Calculated properties

monoclinic ordered Sc₀.₃₇₅In₀.₂₅Al₀.₃₇₅N in No. 8
functional: DFT-r2SCAN
remark: doubtful
mean electron mass: 1.33 m_e

tetragonal Tl₄PtNiH₄ in No. 123
functional: DFT-PBEsol
volume: 15.8 Å³/atom

half-Heusler AuMnSb
functional: DFT-PBE
remark: not the ground state
volume: 22.3 Å³/atom
experimental value: volume 21.58 Å³/atom (diffraction)

monoclinic ScGa₃O₆ in No. 8
functional: TPSS
volume: 11.4 Å³/atom